Calculations on NiCu3 (Pmm2) with MS-PBEl yield a volume per atom of 11.1 Å³/atom. Calculations on MgCaLi2Br4Cl2 (P1) (uniaxial strain ε = -1% along [010]) with r²SCAN yield a volume per atom of 24.7 Å³/atom. With optB88-vdW, we obtain for SnMgAsSb (R3m) a volume per atom of 31.5 Å³/atom. Calculations on AlInWO6 (P312) with r2SCAN-L yield a volume per atom of 10.6 Å³/atom. Calculations on Sn4Ni (I4/mmm) (biaxially strained by -1.2% in the (001) plane) with GGA-PBEsol yield a volume per atom of 22.8 Å³/atom. With EAM (force field), we obtain for FeNi4 (Immm) (-1.5% biaxial strain in the (100) plane) a volume per atom of 10.4 Å³/atom. With TM, we obtain for CdPtSn2O6 (Cmmm) (-0.75% uniaxial strain along [001]) a volume per atom of 12.7 Å³/atom. Calculations on NbB (P21/m) with HSE yield a volume per atom of 11.3 Å³/atom. In experiments on NbB (Cmcm), the volume is 11.39 Å³/atom (diffraction). Calculations on ordered Mg0.75Zn0.25O (C2/m) (biaxially strained by -1.5% in the (100) plane) with PET-OMAD-S (machine-learned potential) yield a volume per atom of 9.2 Å³/atom. With LDA, we obtain for NiPdGe (P4/nmm) a volume per atom of 13.0 Å³/atom. Calculations on ordered PtSe1.5Te0.5 (P3m1) (at 0.5 GPa) with r2SCAN+D3(BJ) yield a volume per atom of 21.4 Å³/atom. Calculations on AlTlCu2S4 (I-42m) with GGA-PBEsol yield a volume per atom of 19.8 Å³/atom. Calculations on W5AlTa4 (P4/mmm) (biaxially strained by -1% in the (001) plane) with EAM (force field) yield a volume per atom of 16.7 Å³/atom. Calculations on Mg2YSi2 (P4/mmm) with WC yield a volume per atom of 19.8 Å³/atom. Calculations on CuAsS (Pmn21) with r²SCAN yield a volume per atom of 17.3 Å³/atom. In the lab, CuAsS (Pnma) shows a volume of 19.37 Å³/atom (diffraction). With SevenNet-0 (machine-learned potential), we obtain for Bi3GaHf2 (P-4m2) (at 3 GPa) a volume per atom of 23.8 Å³/atom. Calculations on CaSrCl2Br2 (P-1) with r²SCAN yield a volume per atom of 30.6 Å³/atom. Calculations on LuBa2PO6 (Fm-3m) with PET-MAD-S 1.6 (machine-learned potential) yield a volume per atom of 12.6 Å³/atom. With HSE06+D3(BJ), we obtain for HgSe (Pnma) a volume per atom of 26.4 Å³/atom. When HgSe (F-43m) is measured, the volume is 28.07 Å³/atom (diffraction). With HISS, we obtain for NbTiCN (P21/m) a volume per atom of 10.1 Å³/atom. Calculations on Sb4Se4TeS (P2/m) with r2SCAN+D3(BJ) yield a volume per atom of 27.5 Å³/atom. With PET-MAD-S 1.6 (machine-learned potential), we obtain for TaV2Pd2 (Fmmm) a volume per atom of 14.9 Å³/atom. With r²SCAN, we obtain for VNb3Ta (Cm) a volume per atom of 17.1 Å³/atom. With r2SCAN+D3(BJ), we obtain for MgGa2SnAs4 (I-42m) a volume per atom of 24.7 Å³/atom.